SevenNet-l3i5 (machine-learned potential) gives iron vanadium oxide (FeVO$_{4}$) (space group C2/m) (remark: not the ground state; without LO-TO splitting) a highest optical phonon frequency at Γ of 876 1/cm. LDA gives C8H7SbTe2 (space group P21) a calculated energy gap of 0.5 eV. PBEsol+DMFT predicts that chromium cobalt fluoride (CrCoF$_{6}$) (space group R-3) has a calculated energy gap of 3.6 eV. PBEsol predicts that SrCaMo2O8 (space group I-4) (remark: doubtful) has a hole effective mass (harmonic mean over directions) of 2.260 mₑ. vdW-DF3-opt1 gives intermetallic LaCuAuGa$_{2}$ (space group I-4m2) an average volume per atom of 19 Å³/atom. r2SCAN predicts that francium lithium mercury selenide (FrLiHgSe$_{2}$) (space group I-4m2) has a ΔE$_{f}$ of -1.0 eV per atom. CHGNet 0.3.0 (machine-learned potential) gives RuLaSbO$_{6}$ (space group P312) a lowest zone-center optical phonon frequency (negative if imaginary) of 88.80 1/cm. r2SCAN predicts that zinc-blende VS has a ΔE$_{f}$ of -0.9 eV per atom. Experimentally, VS (B8, P63/mmc) has a formation enthalpy of -188 kJ/mol (298 K). HSE06+D3(BJ) predicts that Ge$_{2}$SnSSe$_{5}$ (space group Cm) (constrained to the Hf$_{2}$SnSSe$_{5}$ lattice) has a calculated direct band gap of 1.176 eV. PBEsol predicts that Bi$_{4}$HgZnRb$_{4}$Cs$_{4}$ (space group C2/m) (pressurized to 1.5 GPa) has an effective mass of electrons of 0.23 mₑ. r2SCAN predicts that lanthanum palladium silicide (La$_{3}$Pd$_{4}$Si$_{4}$) (space group Immm) has an electronic density of states near the Fermi level (within about 0.4 eV) of 0.626 states/eV per atom. PET-OMat-S (machine-learned potential) predicts that intermetallic Ni$_{2}$AgSn$_{4}$ (space group R-3m) has a bulk modulus K of 74 GPa. r2SCAN predicts that Pd6CuAuIn2 (space group P-1) (-1.6% biaxial strain in the (001) plane) has an average volume per atom of 15 Å³/atom. HSE06 predicts that Pt6Cu8SnPb (space group P-1) (-1.5% biaxial strain in the (001) plane) has an electronic density of states near the Fermi level (within about 0.4 eV) of 0.232 states/eV per atom. LDA predicts that titanium oxide (TiO$_{2}$) (space group Fd-3m) has an average volume per atom of 24 Å³/atom. In experiments on TiO2 (P42/mnm), the volume is 10.41 Å³/atom (diffraction). PBEsol+DMFT predicts that Al$_{4}$RuCo$_{5}$WTi (space group Pmmm) has a max. long-lived d moment (PM state) of 0.361 μ_B, a maximum short-time (τ = 0) d-shell moment of 1.586 μ_B and a m*/m$_{band}$ of 1.525. PBEsol gives intermetallic Ti$_{5}$Co$_{2}$ (space group C2/c) (ε = +2% along [010], all other strain components zero) a calculated energy gap of 0.0 eV. WC gives ZnNa$_{2}$SiSe$_{4}$ (space group I-42m) a ΔE$_{f}$ of -0.7 eV per atom. SCAN+rVV10 gives intermetallic Pd$_{7}$Al (space group I4/mmm) (biaxially strained by +1.6% in the (001) plane, cell otherwise fixed) an electronic density of states near the Fermi level (within about 0.2 eV) of 1.101 states/eV per atom. BEEF-vdW gives Sn$_{4}$TiS$_{8}$Se$_{2}$ (space group C2/m) (remark: doubtful: it includes the strain energy of another functional's geometry) a ΔE$_{f}$ of -0.5 eV per atom. HSE06 predicts that LaPS (space group Pnma) (uniaxially strained by +1.5% along [100]) has a unit-cell parameter a of 5.784 Å, a unit cell dimension b of 5.582 Å, a c of 17.20 Å, a crystallographic density D$_{x}$ of 4.832 g/cm^3, a mean nearest-neighbour (NN) spacing of 2.657 Å and a minimum distance from S to its nearest neighbors of 2.872 Å. r²SCAN+D3(BJ) gives SiH4 (space group I-43m) (-2.4% biaxial strain in the (111) plane, other dimensions held) (remark: doubtful) a hole effective mass (harmonic mean over directions) of 1.273 mₑ. HSE06 gives B$_{4}$NP$_{2}$As (space group P3m1) a calculated energy gap of 0.9 eV. HSE06+D3 gives ZrP2O6H2 (space group P-3m1) (+1.6% biaxial strain in the (0001) plane) a calculated energy gap of 5.9 eV.